Simulation summary

AM05 run on Fe2CoPd (P4/mmm, #123), +4.5% shear strain between [100] and [001] finished: density of states within about 0.2 eV of the Fermi level = 0.973 states/eV per atom, mean Fermi velocity = 3.536 10⁵ m/s, spin polarisation near the Fermi level = -67.40 %, largest spin moment on one atom = 2.751 μB, energy relative to the unstrained cell = 10.07 meV/atom, shear stress = 5.851 GPa
optB86b-vdW run on PdPb2 (I4/mcm, #140) finished: density of states within about 0.2 eV of the Fermi level = 0.490 states/eV per atom
LDA run on Rh (metallic rhodium) (Fm-3m, #225) finished: density of states within about 0.2 eV of the Fermi level = 1.217 states/eV per atom, mean Fermi velocity = 6.431 10⁵ m/s, shear modulus (Hill average) = 184.2 GPa, Young's modulus (Hill average) = 463.3 GPa, elastic constant C11 = 502.2 GPa, elastic constant C12 = 226.2 GPa; vs experimental value: shear modulus = 148.9 GPa (polycrystal, 293 K), Young's modulus = 386 GPa (293 K, 99% purity), C11 = 412.6 GPa (single crystal, 300 K), C12 = 193.5 GPa (single crystal, 300 K)
r2SCAN run on Ti (titanium) (Im-3m, #229) finished: density of states within about 0.2 eV of the Fermi level = 2.216 states/eV per atom, mean Fermi velocity = 2.954 10⁵ m/s
PBEsol run on α-Sn (Fd-3m), +1% biaxial strain in the (111) plane, other dimensions held finished: density of states within about 0.2 eV of the Fermi level = 0.057 states/eV per atom
PBEsol run on MnCo2Pd (P4mm, #99) finished: density of states within about 0.2 eV of the Fermi level = 0.742 states/eV per atom, mean Fermi velocity = 3.045 10⁵ m/s, spin polarisation near the Fermi level = -47.61 %, largest spin moment on one atom = 3.429 μB
PBEsol run on BaY2MnO5 (Immm, #71), -1.6% uniaxial strain along [100] finished: density of states within about 0.2 eV of the Fermi level = 0.231 states/eV per atom, spin polarisation near the Fermi level = -50.70 %, largest spin moment on one atom = 3.628 μB
PBEsol run on Mn3AlC (Pm-3m, #221) finished: density of states within about 0.2 eV of the Fermi level = 0.726 states/eV per atom, spin polarisation near the Fermi level = -37.91 %, largest spin moment on one atom = 1.104 μB; vs experimental value: ordered moment = 1.25 μB (perovskite type, for Mn)
PBEsol run on CaCdO2 (P4/mmm, #123) finished: density of states within about 0.2 eV of the Fermi level = 0.097 states/eV per atom, elastic constant C11 = 255.4 GPa, elastic constant C12 = 162.4 GPa, elastic constant C13 = 3.03 GPa, elastic constant C33 = 151.9 GPa, elastic constant C44 = -4.14 GPa
LAK run on Sr2HfFeO6 (Fm-3m) finished: density of states within about 0.2 eV of the Fermi level = 0.432 states/eV per atom, spin polarisation near the Fermi level = -100 %, largest spin moment on one atom = 1.793 μB
PBE run on Ni2GaAl2 (P3m1, #156) finished: density of states within about 0.2 eV of the Fermi level = 0.267 states/eV per atom
r2SCAN+rVV10 run on CoAl (R-3m), +1% biaxial strain in the (0001) plane finished: density of states within about 0.2 eV of the Fermi level = 0.626 states/eV per atom, mean Fermi velocity = 3.536 10⁵ m/s, spin polarisation near the Fermi level = -48.83 %, largest spin moment on one atom = 1.792 μB
LDA+SOC run on Cr2In (I4/mmm, #139) finished: density of states within about 0.2 eV of the Fermi level = 0.935 states/eV per atom, mean Fermi velocity = 2.789 10⁵ m/s
r2SCAN run on β′-MgAg finished: density of states within about 0.2 eV of the Fermi level = 0.275 states/eV per atom, mean Fermi velocity = 13.38 10⁵ m/s, shear modulus (Hill average) = 31.75 GPa, Young's modulus (Hill average) = 82.96 GPa, elastic constant C11 = 89.70 GPa, elastic constant C12 = 62.23 GPa; vs experimental value: C11 = 87.2 GPa (beta', single crystal, 77 K), C12 = 56 GPa (B2, single crystal, 298 K)
PBE run on B2 TiPt finished: density of states within about 0.2 eV of the Fermi level = 1.407 states/eV per atom, mean Fermi velocity = 3.930 10⁵ m/s
vdW-DF run on Sn2C3 (R3m, #160) finished: density of states within about 0.2 eV of the Fermi level = 0.151 states/eV per atom
r2SCAN+rVV10 run on In4P2NSb (R3m), +1% biaxial strain in the (0001) plane finished: density of states within about 0.2 eV of the Fermi level = 0.103 states/eV per atom
PBEsol run on HfNb3Si4 (Pmmm) finished: density of states within about 0.2 eV of the Fermi level = 0.463 states/eV per atom
revPBE run on ZrB2 (zirconium boride) (P6/mmm, #191), on the lattice of AlB2 finished: density of states within about 0.2 eV of the Fermi level = 0.091 states/eV per atom
PBE+D3(BJ) run on AgCuAl6 (P4/mmm, #123) finished: density of states within about 0.2 eV of the Fermi level = 0.357 states/eV per atom
PBE run on CuCo (P3m1), on the lattice of RhCo finished: density of states within about 0.2 eV of the Fermi level = 0.609 states/eV per atom, mean Fermi velocity = 4.357 10⁵ m/s, spin polarisation near the Fermi level = -46.27 %, largest spin moment on one atom = 1.723 μB, Drude plasma energy (mean over directions) = 6.120 eV, Drude plasma energy (in the basal plane) = 6.433 eV
PBEsol run on NiCuAl2 (P4/mmm) finished: density of states within about 0.2 eV of the Fermi level = 0.223 states/eV per atom, mean Fermi velocity = 9.846 10⁵ m/s, shear modulus (Hill average) = 67.84 GPa, Young's modulus (Hill average) = 177.5 GPa, elastic constant C11 = 280.9 GPa, elastic constant C12 = 46.17 GPa
PBEsol run on GeC (germanium carbide) (P-6m2, #187) (remark: doubtful) finished: density of states within about 0.2 eV of the Fermi level = 0.384 states/eV per atom
PBE run on AuAlTe2 (R-3m) finished: density of states within about 0.2 eV of the Fermi level = 0.455 states/eV per atom, mean Fermi velocity = 7.176 10⁵ m/s
PBE+rVV10L run on ZnSiAsSb (R3m), +1% biaxial strain in the (0001) plane finished: density of states within about 0.2 eV of the Fermi level = 0.334 states/eV per atom, mean Fermi velocity = 4.293 10⁵ m/s
PBE run on Li2TaOsO6 (R3, #146), +2.4% biaxial strain in the (0001) plane, other dimensions held finished: density of states within about 0.2 eV of the Fermi level = 0.297 states/eV per atom, spin polarisation near the Fermi level = 35.64 %, largest spin moment on one atom = 1.738 μB, energy relative to the unstrained cell = 10.33 meV/atom, mean in-plane stress, positive in tension = 6.559 GPa
PBEsol run on HfTaCSi (R3m, #160) finished: density of states within about 0.2 eV of the Fermi level = 0.579 states/eV per atom, mean Fermi velocity = 4.416 10⁵ m/s
RPBE+SOC run on AsNbS4, sheet finished: density of states within about 0.2 eV of the Fermi level = 0.135 states/eV per atom
PBE run on Au4N3Br2Cl (C2, #5), -1.5% uniaxial strain along [100] finished: density of states within about 0.2 eV of the Fermi level = 0.273 states/eV per atom, energy relative to the unstrained cell = 0.712 meV/atom, uniaxial stress, positive in tension = -0.681 GPa
WC run on Fe2Pt3PdNi2 (Pmm2), on the lattice of Fe2Co3PdNi2 finished: density of states within about 0.2 eV of the Fermi level = 0.972 states/eV per atom, spin polarisation near the Fermi level = -48.51 %, largest spin moment on one atom = 2.891 μB
PBEsol run on MnPtAgPb (F-43m, #216) finished: density of states within about 0.2 eV of the Fermi level = 0.420 states/eV per atom, mean Fermi velocity = 6.031 10⁵ m/s, spin polarisation near the Fermi level = -23.11 %, largest spin moment on one atom = 3.837 μB
rVV10 run on NbWS4 (P-6m2, #187), on the lattice of NbWSe4 finished: density of states within about 0.2 eV of the Fermi level = 0.521 states/eV per atom